crystal & symmetry & system & experimental value & functional & remark & result \\
\hline
IrCoGe4 & P4/mmm & - & - & HSE12s & - & calculated VBM–CBM gap 0.00 eV \\
zircon-type YAsO₄ & I4₁/amd & - & bulk modulus 142 GPa (zircon, powder, 300 K, high-pressure XRD) & DFT (r2SCAN) & - & bulk modulus 141 GPa \\
GaIn₄AsSb₄ & R3m & - & - & DFT (r2SCAN) & - & average volume per atom 32.6 Å³ per atom \\
BiGaF6 & R-3 & -1% biaxial strain in the (11-20) plane & - & hybrid DFT (HSE06) & - & c-axis length 14.24 Å; crystallographic density Dx 5.055 g/cm3; ⟨dNN⟩ 1.940 Å; distance from bismuth to the closest atom in its first coordination shell 2.262 Å; first-shell Bi bond distance (max.) 2.267 Å; strain along the (112̄0) plane normal -0.175 % \\
FeRuPt4 & Cmmm & - & - & AM05 & - & density of states within about 0.4 eV of the Fermi energy 1.000 states/eV per atom; degree of spin polarisation around EF 4.35 %; maximum local spin moment 2.933 μ_B \\
AlSrF₆ & Fm3̄m & +3.6% biaxial strain in the (001) plane, other dimensions held & - & hybrid DFT (HSE06) & - & density of states within about 0.2 eV of the Fermi energy 1.616 states/eV per atom; elastic strain energy 16.64 meV per atom; mean in-plane normal stress in the tension-positive convention 3.403 GPa \\
ZrRhAs & F-43m & - & - & PBEsol on HSE06 bands + SOC & - & electron mobility (directional average, 300 K) 136.7 cm²/Vs; μh (300 K, directional average) 227.5 cm²/Vs \\
AgYSrSe₃ & Cmcm & - & - & SevenNet-0 (machine-learned potential) & - & frequency of the lowest Γ-point optical mode (negative values denote imaginary frequencies) 27.83 1/cm \\
Al₂In₂N₃Sb & Pm & +3% biaxial strain in the (100) plane & - & DFT-PBEsol & - & average volume per atom 17.1 Å³ per atom \\
famatinite-type Cu₃AsSe₄ & - & +1.6% uniaxial strain along [001] & - & DFT (LDA) & - & density of states within about 0.2 eV of the Fermi energy 0.338 states/eV per atom; elastic strain energy 0.755 meV per atom; axial stress under uniaxial loading (tensile positive) 0.732 GPa \\
Pb4SnTe5 & R-3m & -3% biaxial strain in the (0001) plane, other dimensions held & - & MACE-MPA-0 (machine-learned potential) & without LO-TO splitting & top zone-centre optical mode 147 1/cm \\
PbSnGa₂Se₂ & R3m & - & - & r²SCAN+rVV10 & - & density of states within about 0.2 eV of the Fermi energy 0.238 states/eV per atom; ν_VRH 0.291 \\